Simulation summary

With DFT-LDA, we obtain for Al4In4Te2Se3S3 in P3m1 an excess enthalpy over a mechanical mixture of P3m1 In8Te2Se3S3 and P3m1 Al8Te2Se3S3 of 16.82 meV per atom.
With GGA-PBE, we obtain for the (1 0 0) face of MnP-type NiSi in Pnma (10.3-Å-thick slab) a work function of 4.76 eV. In the lab, NiSi (Pnma) shows a work function of 4.84 eV (approximate value).
With PET-OMat-S (machine-learned potential), we obtain for Li in Cmcm a cell volume per atom of 20.1 Å3/atom. In experiments on Li (Im-3m), the volume is 21.63 Å³/atom (293 K, diffraction).
Calculations on ordered Cd0.6Hg0.2Zn0.2Se in Cm with GGA-PBEsol (remark: doubtful: the gap is so narrow that the bands may be inverted) yield an orientationally averaged effective hole mass (harmonic average) of 0.074 m₀.
Calculations on the (1 0 0) face of NiTiGe2 in Pmn2_1 (5.8-Å-thick slab) with DFT-LDA yield a computed bandgap of 0.00 eV.
Calculations on a neutral N vacancy in Hf2CN in R-3m (32-atom cell) with r2SCAN meta-GGA yield a DOS near EF (about ±0.4 eV) of 0.218 states/eV per atom.
With r²SCAN+SOC, we obtain for the (010) surface of TiTaSi4 in Amm2 (5.3 Å film) a DOS near EF (about ±0.2 eV) of 0.585 states/eV per atom.
Calculations on a neutral Te vacancy in Hf2SSe2Te in P3m1 (under +1.2% of biaxial strain in the (0001) plane (on the ordered crystal's own axes), 24-atom cell) with PBE+D3(BJ) yield an average displacement of first-nearest-neighbor atoms away from the defect site of 0.002 Å and a greatest distance moved by any host atom of 0.035 Å.
With r2SCAN meta-GGA, we obtain for Al substituting for Ge (site 2 of 2) in Ge3SiO8 in C2 (1 in 6) a total spin moment per cell of 1 μB and a largest atomic spin magnetic moment of 0.178 μB.
Calculations on a neutral V(Si) center in Ca3SiO in Imma (30 atoms per supercell, pure elements as reference) with GGA-PBE (remark: doubtful: it includes the strain energy of another functional's geometry) yield a defect formation enthalpy ΔHf of 3.35 eV.
Calculations on ZnPdIr2B2 in Cc with PET-MAD-S 1.6 (machine-learned potential) yield a formation energy from the elements of -0.37 eV/atom.
Calculations on a two-dimensional crystal of rhombohedral Sb2Se3 (1-layer) with HSE06 hybrid DFT yield a computed bandgap of 1.04 eV. Measurements on bulk Sb2Se3 (phase not stated) find a band gap of 1.2 eV (direct, approximate value).